| compound | space group | functional | remark | ΔEf [eV atom⁻¹] | experimental value |
|---|---|---|---|---|---|
| Pd2SiGe | Pmc21 | MACE-MPA-0 (machine-learned potential) | - | -0.49 | - |
| PdNiSi2 | Pmc21 | GGA-PBE | doubtful: it includes the strain energy of another functional's geometry | -0.50 | - |
| Mn2Sb | P4/nmm | GGA-PBEsol | not the ground state | 0.12 | formation enthalpy = -27.6 kJ/mol, or -0.09535 eV/atom (powder, 298 K, high-temperature direct synthesis calorimetry) |
| Ga6AsP2Sb3 | P31m | GGA-PBE | - | -0.21 | - |
| In4Sb3P | P-43m | GGA-PBE | - | -0.12 | - |
| PtPdNi2SiGe3 | Pm | GGA-PBEsol | - | -0.48 | - |
| Sb4Se3SI4 | Pm | GGA-PBEsol | - | -0.41 | - |
| zinc blende ZnS | F-43m | r²SCAN+D3(BJ) | doubtful: it includes the strain energy of another functional's geometry | -1.02 | formation enthalpy = -203 kJ/mol (zinc blende, 298 K) |